DFT results

Calculations on hexagonal Zr3CoPtNiAl3 (space group P-6) with MACE-MPA-0 (machine-learned potential) yield a V/N of 16.6 Å^3/atom.
With GAM, we obtain for cubic antiperovskite Li3SeF a V/N of 13.4 Å^3/atom.
Calculations on rhombohedral ordered In0.4Al0.6N (space group R3m) (+1% (0001) biaxial strain) with r2SCAN yield a V/N of 12.6 Å^3/atom.
Calculations on SnHg3Se2Te2 (space group Fmm2) with MACE-MPA-0 (machine-learned potential) yield a V/N of 28.1 Å^3/atom.
With EAM (force field), we obtain for tetragonal WPt8 (space group I4/mmm) a GH of 49.84 GPa, an E_Hill of 140.1 GPa, an elastic constant C11 of 331.2 GPa, an elastic constant C12 of 189.5 GPa, an elastic constant C13 of 223.2 GPa and an elastic constant C33 of 286.4 GPa.
With PBEsol, we obtain for orthorhombic Ta3Ir4Cu (space group Pmmm) a V/N of 15.0 Å^3/atom.
Calculations on BaSrMnTeO6 (space group F-43m) with BEEF-vdW (remark: not the ground state) yield a maximum atom-resolved spin moment of 4.422 Bohr magnetons.
With rVV10, we obtain for monoclinic TiTe2Se (space group P21/m) an incompressibility of 39 GPa.
Calculations on tetragonal Mg3Y2Hf (space group P4/mmm) with PET-OMAD-S (machine-learned potential) yield a formation enthalpy of 0.03 eV per atom.
Calculations on tetragonal Cd4SnSb (space group P4/mmm) with revTPSS yield a V/N of 26.8 Å^3/atom.
Calculations on Ga4Al4TeSe7 (space group P3m1) with HSE06+D3(BJ) yield a me* of 0.58 m_0.
Calculations on Fe2CoGe (space group F-43m) with BEEF-vdW (remark: without LO-TO splitting) yield an ω_max(Γ) of 255 cm^-1.
Calculations on monoclinic Y2O3 with PBEsol yield an ε∞ (isotropic average) of 4.410 and a directionally averaged long-wavelength refractive index of 2.100. In experiments on it, the refractive index is 1.97 (B-type, at 589 nm, only one index listed). In experiments on Y2O3 (Ia-3), the electronic permittivity is 3.64.
Calculations on monoclinic HgBiOSe (space group C2) with PBEsol yield an a of 5.547 Å, a b-axis lattice constant of 5.525 Å, a cell length c of 11.64 Å, a calculated density of 9.597 g/cm3, a mean distance to the closest neighbouring atom of 2.408 Å and an interaxial angle β in the conventional cell of 101.8 °.
With r2SCAN+rVV10, we obtain for tetragonal NbMoN (space group P4/nmm) (-2% (001) biaxial strain) an electronic DOS in a window of about ±0.2 eV centered on the Fermi energy of 0.261 states/eV per atom, a strain energy per atom of 22.23 meV atom⁻¹ and a ⟨σ∥⟩ (tension positive) of -14.66 GPa.
With r2SCAN, we obtain for tetragonal K2PoI6 (space group I4/m) (remark: without LO-TO splitting) an ω_max(Γ) of 138 cm^-1.
With HISS, we obtain for tetragonal TiTaCu (space group P4/nmm) (at p = 3 GPa) a theoretical Eg of 0.00 eV.
Calculations on monoclinic Sr2Bi2O2S3 (space group C2/m) with PBEsol (remark: without LO-TO splitting) yield an ω_max(Γ) of 560 cm^-1.
With HSE06, we obtain for Pb2GeSn (space group P3m1) an incompressibility of 38 GPa.
With BEEF-vdW, we obtain for rhombohedral ScInSb2Te6 (space group R3m) a formation enthalpy of -0.40 eV per atom.
With LDA (VWN), we obtain for SrGaP (space group P4/nmm) an electronic DOS in a window of about ±0.2 eV centered on the Fermi energy of 0.210 states/eV per atom.
With PBEsol, we obtain for tetragonal ZrGeO4 (space group I-4m2) a V/N of 12.4 Å^3/atom. When ZrGeO4 (I41/a) is measured, the volume is 10.41 Å³/atom (diffraction).
With r2SCAN, we obtain for tetragonal ScIrPdIn (space group I-4m2) an electronic DOS in a window of about ±0.2 eV centered on the Fermi energy of 0.410 states/eV per atom and an average vF of 5.889 10⁵ m/s.
With rVV10, we obtain for hexagonal Sc2HfZn6 (space group P6/mmm) (remark: doubtful: it includes the strain energy of another functional's geometry) a formation enthalpy of -0.30 eV per atom.
With Stillinger-Weber (force field), we obtain for trigonal ordered Cd0.75Zn0.25Te (space group P3m1) a GH of 20.02 GPa, an E_Hill of 52.41 GPa, an elastic constant C11 of 77.22 GPa, an elastic constant C12 of 33.90 GPa, an elastic constant C13 of 28.99 GPa and an elastic constant C33 of 73.56 GPa.
With LDA, we obtain for hexagonal BaPd3Au2 (space group P6/mmm) a formation enthalpy of -0.45 eV per atom.
Calculations on ZnSc4P4S (space group R3m) with r2SCAN yield a hole effective mass (harmonic mean over directions) of 2.428 m_0.
Calculations on tetragonal B2PAs (space group P-4m2) (at p = 12 GPa) with PET-OMat-S (machine-learned potential) yield a V/N of 11.9 Å^3/atom.
With PBEsol, we obtain for orthorhombic BaPdZn2Ga (space group Imm2) (at p = 2 GPa) a theoretical Eg of 0.00 eV.
Calculations on Pt2Si (space group I4/mmm) (-1% uniaxial strain along [001]) with HSE06 (remark: without LO-TO splitting) yield an ω_max(Γ) of 336 cm^-1.
Calculations on trigonal MgGeN2 (space group P3m1) (-3% axial strain in the [0001] direction) with HSE06 yield a theoretical Eg of 1.47 eV. Experimentally, MgGeN2 (Pna21) has a band gap of 4.28 eV (film, optical transmittance).
With TPSS, we obtain for Ti2Pt2GeSi (space group P-4m2) (-2.4% biaxial strain in the (001) plane) a V/N of 16.9 Å^3/atom.